Computed values

## Y-211 (Immm)
GGA-PBEsol results
E_f: -2.7 eV per atom
observed: BaY2CuO5 (orthorhombic Pnma): formation enthalpy -2660 kJ/mol (298 K, dissolution calorimetry)

## cubic lead hafnium oxide (Pm-3m), started as Pmmm
DFT-LDA results
E_f: -2.8 eV per atom